Q: What does r²SCAN give for spinel Co₃S₄?
A: The average volume per atom is 15 Å3/atom.
Experimentally, it has a volume of 14.91 Å³/atom (diffraction).

Task: estimate the PBE0 result for MnBaO₃ in P6₃mc, hexagonal (at the r2SCAN+U geometry).
Answer: calculated bandgap 4.7 eV

Task: estimate the revTPSS result for YBCO (Ba2YCu3O7) (remark: without LO-TO splitting).
Answer: highest Γ-point phonon frequency 580 cm^-1

Task: estimate the r2SCAN+D4 result for monoclinic GaTe in C2/m.
Answer: heat of formation -0.4 eV atom⁻¹
When it is measured, the formation enthalpy is -0.40835 eV/atom (298 K, calorimetry).

Task: estimate the OFR2 result for 2H-MoSe₂.
Answer: C33 28.1 GPa, C44 11.0 GPa and C66 66.8 GPa
Experiment gives it a C33 of 54.9 GPa (femtosecond pump-probe), a C44 of 18.8 GPa (single crystal, micro-Brillouin light scattering) and a C66 of 71 GPa (single crystal, micro-Brillouin light scattering).

Task: estimate the PBE result for grossular garnet Al₂Ca₃Si₃O₁₂ (remark: of the electrons alone, at long wavelengths).
Answer: RI 1.80 and refractive index anisotropy (Δn) 0.000
In experiments on it, the refractive index is 1.735 (grossularite garnet, at 589 nm, natural gem mineral).

Q: What does r2SCAN+rVV10 give for TiOCl in Pmmn, orthorhombic?
A: The C33 is 33.6 GPa, the C44 is 13.1 GPa and the C66 is 50.3 GPa.

Q: What does PBEsol give for CsCl-type CsI in Pm3̄m, cubic (geometry: r2SCAN-rVV10) (remark: on the structure from r²SCAN+rVV10)?
A: The electronic dielectric constant is 3.45.
Experimentally, CsI (Pm-3m) has an electronic permittivity of 3.03 (CsCl type).

Q: What does r²SCAN give for chalcopyrite FeAgSe₂ in I4̄2d, tetragonal?
A: The heat of formation is -0.3 eV atom⁻¹.

Q: What does revPBE give for Th₃N₄ in R3̄m, rhombohedral?
A: The calculated bandgap is 1.5 eV.
When it is measured, the band gap is 1.7 eV.

Q: What does r2SCANh give for CdNa₂Ge₂Se₆ in Cc, monoclinic?
A: The a is 7.655 Å, the b lattice parameter is 13.275 Å, the c lattice constant is 12.202 Å and the unit-cell angle β is 98.63 °.

Task: estimate the revPBE+D3 result for MgCu2-type Al₂Gd.
Answer: average volume per atom 19 Å3/atom